Simulation summary

According to LDA, LiLaVAs2 (space group Pmmm) (NM calculation) has a DOS near EF (about ±0.4 eV) of 0.882 states/eV per atom and an energy relative to the ferromagnetically initialized configuration of 90.24 meV per V atom.
At the GGA-PBE level, Ge3Si2 (space group R3m) (biaxially strained by -1.6% in the (0001) plane) shows an out-of-plane strain ε⊥ for the (0001) orientation of 0.584 %.
At the GGA-PBEsol level, In4N3Cl3 (space group Cm) (biaxially strained by -0.5% in the (001) plane) shows an a of 14.32 angstrom, a cell length b of 3.763 angstrom, a lattice parameter c of 7.864 angstrom, a D_calc of 4.917 g/cc, a mean nearest-neighbour distance of 2.211 angstrom and a minimum first-shell coordination distance d_min of Cl of 2.417 angstrom.
According to vdW-DF-cx, Cd2HfPbO6 (space group I4/m) has a mh* (harmonic average over directions) of 3.129 m0.
According to PET-MAD-S 1.6 (machine-learned potential), BaSrHf2O6 (space group P4/mmm) (at 3 GPa) has an average volume per atom of 14.0 Å^3/atom.
According to B3LYP, Al2TaNbO8 (space group C2) has a calculated band gap of 4.64 eV.
According to GGA-PBEsol, CoFe (space group Cmmm) (remark: doubtful) has a DOS near EF (about ±0.2 eV) of 0.900 states/eV per atom and a spin polarisation near the Fermi level of -64.42 %.
At the LDA level, In2AlAs3 (space group P3m1) shows an average volume per atom of 25.7 Å^3/atom.
At the GGA-PBEsol level, Ga5AlP4As2 (space group Cm) shows a formation energy of -0.39 eV per atom.
At the HSE06 level, an ultrathin sheet of GeBiSbTe4 (under an in-plane biaxial strain of -2%) shows a calculated band gap of 0.73 eV.
At the MACE-MPA-0 (machine-learned potential) level, NbVC (space group P3m1) shows a bulk modulus K of 228 GPa.
According to HSE06@PBE, Sn3SiC4 (space group P-43m) (biaxially strained by -0.75% in the (001) plane) has a calculated minimum direct band gap of 2.356 eV.
According to GGA-PBE, fluorite TiO2 (space group Fm-3m) (remark: without LO-TO splitting) has an ω_max(Γ) of 561 cm^-1. When TiO2 (rutile, P42/mnm) is measured, the highest zone-centre phonon is 826 cm⁻¹ (single crystal, B2g mode).
At the RPBE level, Ag3Cu3Al2 (space group Pmm2) (remark: doubtful: it includes the strain energy of another functional's geometry) shows a formation energy of 0.02 eV per atom.
At the PBE+U level, Sr2MnTi2O7 (space group P-421m) shows a magnetic moment per atom of 0.00 μ_B/atom.
At the GGA-PBE level, aluminium antimonate (AlSbO4) (space group P3221) shows a D_calc of 3.597 g/cc, a mean nearest-neighbour distance of 1.792 angstrom, an a of 5.324 angstrom, a lattice parameter c of 12.00 angstrom and a mean Sb-site bond distance (CN = 4) of 1.890 angstrom.
At the GGA-PBE level, Zn4InGaO7 (space group P63/mmc) shows an average volume per atom of 12.3 Å^3/atom.
At the PET-OMat-S (machine-learned potential) level, tetranickel nitride (Ni4N) (space group P-43m) (remark: without LO-TO splitting) shows an ω_max(Γ) of 679 cm^-1.
According to PBE0@PBE, ditantalum pentoxide (Ta2O5) (space group Cm) has a calculated minimum direct band gap of 5.687 eV. When Ta2O5 (Amm2) is measured, the band gap is 4.0 eV (powder, diffuse reflectance).
According to PBE+D3(BJ), InGa3TeSe3 (space group P3m1) has a lowest Γ-point phonon frequency excluding acoustic modes (imaginary reported as negative) of 18.57 cm^-1.
At the MACE-MPA-0 (machine-learned potential) level, NiCoB2 (space group P21/m) shows an average volume per atom of 7.9 Å^3/atom.
According to GGA-PBE, Pt2GeSi (space group Pmn21) (+1.5% biaxial (010) strain at constant perpendicular cell length) has a mean nearest-neighbour distance of 2.483 angstrom, a minimum first-shell coordination distance d_min of Ge of 2.525 angstrom and a longest center-to-vertex distance in the Ge coordination polyhedron of 3.040 angstrom.
According to GGA-PBEsol, Ni2AgCuAl2 (space group Amm2) (+3.6% biaxial strain in the (001) plane) has an average volume per atom of 15.7 Å^3/atom.
According to PET-OMat-S (machine-learned potential), Cr3MnGaIn (space group P4mm) has a G_VRH of 74.71 GPa, a polycrystalline Young's modulus (Hill) of 188.3 GPa, a C11 of 244.1 GPa, a C12 of 94.21 GPa, a C13 of 98.61 GPa and a C33 of 145.0 GPa.